First-principles data

Compound & Space group & Case & Theory & Result & measured \\
\hline
La2ZnRhSe6 & R-3m & - & r²SCAN+rVV10 & calculated energy gap 0.00 eV & - \\
LiBa3Ni2N3 & Cccm & - & r²SCAN & heat of formation -0.51 eV atom⁻¹ & - \\
Fe6CoPt (100) surface & Pm-3 & - & r²SCAN & E_surf 2.29 J m⁻² & - \\
FeMoO3 & C2/m & - & r²SCAN+U & rigidity modulus 51 GPa; modulus of elasticity 137 GPa & - \\
NiIn3O6 & Ibca & - & r²SCAN+U & maximum local magnetic moment 1.13 μ_B; μ_0M 0.10 T; min(E_non-FM) − E_FM 4 meV per magnetic atom & - \\
Cr5CoGa3 & P4/nmm & - & PBEsol+DMFT at 600 K with a fixed double counting & spectral weight on magnetic ions normalised to the total at the poorer edge of the DMFT energy gap, assigned 0 if there is no gap or a broad band sets it 0.00 % & - \\
Cu2GeTeSe2 & Imm2 & - & HSE06 with spin-orbit coupling & minimum direct gap minus fundamental gap from HSE06 with spin-orbit coupling 0.10 eV; HSE06 band gap reduction due to spin-orbit coupling 0.06 eV & - \\
MoCo3Ni3 & Pmmn & - & r²SCAN & heat of formation 0.14 eV atom⁻¹ & - \\
AlN & P6_3/mmc & - & r²SCAN & atomic volume 8.4 Å^3/atom & AlN (P63mc): volume = 10.43 Å³/atom (diffraction) \\
Ni2Pd4Te & P4/mmm & double counting: fixed, bands: r2scan, kelvin: 600 & r²SCAN+DMFT at 600 K with a fixed double counting, paramagnetic & paramagnetic DMFT band gap 0.0 eV; max. long-lived local moment m_z (DMFT, PM phase) 0.70 μ_B; largest instantaneous local magnetic moment along one axis from DMFT 1.03 μ_B & - \\
spinel CoCr2O4 & Fd-3m & - & r²SCAN & rigidity modulus 83 GPa; modulus of elasticity 218 GPa & - \\
CeV3O9 & P-1 & - & r²SCAN & ρ 4.33 g/cm³; energy above the lowest-energy combination of other phases 53 meV per atom; cohesive energy per atom 6.13 eV atom⁻¹ & - \\
Hf3IrO4H4 & P4/mmm & - & a learned potential, on a structure that the potential relaxed and DFT didn't & mean atomic volume of the structure optimised with a machine-learned potential and not with DFT 9.12 Å^3/atom; MLFF formation energy E_form of the MLFF-optimised structure without DFT re-optimisation -1.948 eV atom⁻¹; ΔE_MLIP vs. competing phases (MLIP-relaxed, not DFT-relaxed) 188 meV per atom & - \\
TiNbVAl & F-43m & - & r²SCAN & rigidity modulus 67 GPa; modulus of elasticity 172 GPa & - \\
Ba2MnSi2O7I & P4bm & - & HSE & calculated smallest direct band-gap energy E_g,dir 3.34 eV; ρ 4.99 g/cm³; energy above the lowest-energy combination of other phases 59 meV per atom & - \\
RhSiSe3Cl & P2_1/m & - & r²SCAN+rVV10 & calculated smallest direct band-gap energy E_g,dir 0.80 eV & - \\
Co2SnF6 & C2/c & - & r²SCAN+U+rVV10 & calculated smallest direct band-gap energy E_g,dir 3.67 eV & - \\
BaY2Mg2C3 & I4/mmm & - & r²SCAN & ρ 4.09 g/cm³; energy above the lowest-energy combination of other phases 535 meV per atom; cohesive energy per atom 4.36 eV atom⁻¹; Fermi-level density of states 0.46 per eV per atom & - \\
Zr8NbPb3C6 & P6_3/mcm & - & r²SCAN & energy above the lowest-energy combination of other phases 26 meV per atom; cohesive energy per atom 6.72 eV atom⁻¹; Fermi-level density of states 0.23 per eV per atom & - \\
CuPtMo2S6 & C2221 & - & r²SCAN+rVV10 & atomic volume 17.4 Å^3/atom & - \\
CuNbO3 & R3c & - & r²SCAN+U+rVV10 & calculated smallest direct band-gap energy E_g,dir 1.49 eV & CuNbO3 (C2/m): smallest direct gap = 2.09 eV (powder, diffuse reflectance) \\
Ti5NiN & Cmcm & - & r²SCAN & heat of formation -0.70 eV atom⁻¹ & - \\
AgMn2GaTe4 & C2 & - & derived from the RPA on the spins' coupling (on r²SCAN+U's orbitals) & RPA stabilization energy of the lowest antiferro- or ferrimagnetic order over FM 254 meV per magnetic atom & - \\
CoSnO4 & Pnma & - & r²SCAN+U+rVV10 & ρ 6.29 g/cm³; energy above the lowest-energy combination of other phases 126 meV per atom & - \\